First-principles data

Task: estimate the DFT (r2SCAN) result for BiNbHf2 (#123).
Answer: D_calc 12.75 g/cm3, avg. NN distance r_NN 3.025 Å, lattice parameter a 3.672 Å, cell length c 6.365 Å and average distance from the Bi site to its 10 nearest neighbors 3.107 Å

Q: What does DFT (r2SCAN) give for HgLaS2 (#51)?
A: The D_calc is 6.600 g/cm3, the avg. NN distance r_NN is 2.784 Å, the lattice parameter a is 6.023 Å, the b lattice parameter is 5.718 Å, the cell length c is 5.898 Å and the average distance from the Hg site to its 2 nearest neighbors is 2.646 Å.

Task: estimate the DFT-PBEsol result for ScVO4 (scandium orthovanadate) (#13).
Answer: D_calc 4.405 g/cm3, avg. NN distance r_NN 1.826 Å, lattice parameter a 4.746 Å, b lattice parameter 5.194 Å, cell length c 4.933 Å and interaxial angle β in the conventional cell 97.55 deg
Measurements on ScVO4 (I41/amd) find a density of 3600 kg/m³.

Task: estimate the DFT-PBEsol result for Co2Nb (#71).
Answer: D_calc 9.317 g/cm3, avg. NN distance r_NN 2.509 Å and average bond length from Co to its 12 closest atoms 2.603 Å

Q: What does DFT (r2SCAN) give for InLuSi2O7 (#5)?
A: The D_calc is 5.615 g/cm3, the avg. NN distance r_NN is 1.727 Å, the lattice parameter a is 6.716 Å, the b lattice parameter is 8.744 Å, the cell length c is 4.716 Å and the interaxial angle β in the conventional cell is 102.0 deg.

Task: estimate the DFT (r2SCAN) result for Ag4AuPd3Sc4 (#44).
Answer: D_calc 8.744 g/cm3, avg. NN distance r_NN 2.816 Å, lattice parameter a 4.911 Å, b lattice parameter 9.825 Å, cell length c 8.875 Å and average bond length from Au to its 10 closest atoms 2.891 Å

Task: estimate the DFT (r2SCAN) result for GaAgSiSe4 (#82).
Answer: D_calc 4.846 g/cm3, avg. NN distance r_NN 2.360 Å, lattice parameter a 5.975 Å, cell length c 10.01 Å and average distance from the Ag site to its 4 nearest neighbors 2.651 Å
When GaAgSiSe4 (orthorhombic) is measured, the density is 5.003 g/cm³ (180 K, calculated from X-ray cell).

Q: What does DFT (r2SCAN) give for LaSc2Mg3 (P4/mmm)?
A: The D_calc is 3.234 g/cm3, the avg. NN distance r_NN is 3.177 Å, the lattice parameter a is 3.564 Å, the cell length c is 12.20 Å and the average distance from the Mg site to its first coordination shell is 3.384 Å.

Task: estimate the hybrid DFT (HSE06) result for AuCs4Cl3 (#221).
Answer: D_calc 3.823 g/cm3, avg. NN distance r_NN 3.566 Å, lattice parameter a 7.131 Å and average bond length from Cs to its 6 closest atoms 3.566 Å

Q: What does DFT (r2SCAN) give for CuCs4Br3 (#65)?
A: The D_calc is 3.518 g/cm3, the avg. NN distance r_NN is 3.657 Å, the lattice parameter a is 10.40 Å, the b lattice parameter is 14.66 Å, the cell length c is 5.170 Å and the average bond length from Cs to its 6 closest atoms is 3.666 Å.

Task: estimate the DFT (r2SCAN) result for Hg2Pb2Se3Te (#160).
Answer: D_calc 6.851 g/cm3, avg. NN distance r_NN 2.793 Å, lattice parameter a 4.403 Å, cell length c 51.10 Å and average distance from the Pb site to its 4 nearest neighbors 3.056 Å

Task: estimate the DFT (r2SCAN) result for Zr2P2O (C2/m).
Answer: D_calc 4.571 g/cm3, avg. NN distance r_NN 2.281 Å, lattice parameter a 11.56 Å, b lattice parameter 5.236 Å, cell length c 7.110 Å and interaxial angle β in the conventional cell 118.4 deg

Task: estimate the DFT-PBEsol result for Ba2AlTaO6 (barium aluminum tantalate) (#123).
Answer: D_calc 7.568 g/cm3, avg. NN distance r_NN 2.125 Å, lattice parameter a 3.990 Å, cell length c 7.975 Å and average distance from the Ba site to its 12 nearest neighbors 2.826 Å

Q: What does DFT (r2SCAN) give for CNGS (Ca3Ga3Si2NbO14)?
A: The D_calc is 4.126 g/cm3, the avg. NN distance r_NN is 1.818 Å, the lattice parameter a is 8.097 Å, the cell length c is 4.980 Å and the average bond length from Ga to its 4 closest atoms is 1.845 Å.
In the lab, it shows a density of 4.15 g/cm³ (langasite type, single crystal, 298 K) and a = 8.095, c = 4.982 Å (single crystal, single-crystal X-ray diffraction).

Task: estimate the DFT (r2SCAN) result for CrLa2CaO6 (#148).
Answer: D_calc 5.893 g/cm3, avg. NN distance r_NN 2.047 Å, lattice parameter a 5.799 Å, cell length c 13.52 Å and average distance from the Cr site to its 6 nearest neighbors 1.921 Å

Q: What does DFT (r2SCAN) give for TiTaNb2Si2 (#71)?
A: The D_calc is 8.067 g/cm3, the avg. NN distance r_NN is 2.636 Å, the average bond length from Ti to its 8 closest atoms is 2.630 Å and the average bond length from Ta to its 8 closest atoms is 2.652 Å.

Q: What does DFT (r2SCAN) give for Ru2Zn3Y (#65)?
A: The D_calc is 8.213 g/cm3, the avg. NN distance r_NN is 2.638 Å, the lattice parameter a is 5.193 Å, the b lattice parameter is 9.082 Å, the cell length c is 4.177 Å and the average distance from the Ru site to its 8 nearest neighbors is 2.583 Å.

Task: estimate the DFT (r2SCAN) result for Ga2Ag3Sr (#191).
Answer: D_calc 7.308 g/cm3, avg. NN distance r_NN 2.830 Å, lattice parameter a 5.789 Å, cell length c 4.311 Å and average distance from the Ag site to its 8 nearest neighbors 2.811 Å

Q: What does DFT (r2SCAN) give for IrHf2 (#139)?
A: The D_calc is 16.32 g/cm3, the avg. NN distance r_NN is 2.830 Å, the lattice parameter a is 3.244 Å and the average distance from the Hf site to its 14 nearest neighbors is 3.102 Å.

Q: What does DFT (r2SCAN) give for BeO (F-43m)?
A: The D_calc is 3.037 g/cm3, the avg. NN distance r_NN is 1.644 Å, the lattice parameter a is 3.796 Å and the average distance from the Be site to its 4 nearest neighbors is 1.644 Å.
As measured, BeO (α, P63mc) has a density of 3.01 g/cm³.

Q: What does DFT (r2SCAN) give for Al2Y6C (#225)?
A: The D_calc is 4.356 g/cm3, the avg. NN distance r_NN is 2.618 Å, the lattice parameter a is 9.705 Å and the average distance from the C site to its 6 nearest neighbors is 2.385 Å.

Task: estimate the DFT (r2SCAN) result for Pt4Ir (#87).
Answer: D_calc 21.45 g/cm3, avg. NN distance r_NN 2.755 Å, lattice parameter a 6.199 Å, cell length c 3.919 Å and average distance from the Pt site to its 12 nearest neighbors 2.773 Å

Q: What does DFT (r2SCAN) give for cubic NbBaO3?
A: The D_calc is 6.702 g/cm3, the avg. NN distance r_NN is 2.220 Å, the lattice parameter a is 4.100 Å and the average distance from the Nb site to its 6 nearest neighbors is 2.050 Å.
In the lab, NbBaO3 (Pm-3m) shows a = 4.039 Å (diffraction).

Task: estimate the DFT-PBEsol result for ErOF (P4/nmm).
Answer: D_calc 9.938 g/cm3, avg. NN distance r_NN 2.270 Å, lattice parameter a 3.354 Å, cell length c 6.010 Å and average distance from the O site to its 13 nearest neighbors 2.659 Å
In the lab, ErOF (phase not stated) shows a density of 8.65 g/cm³.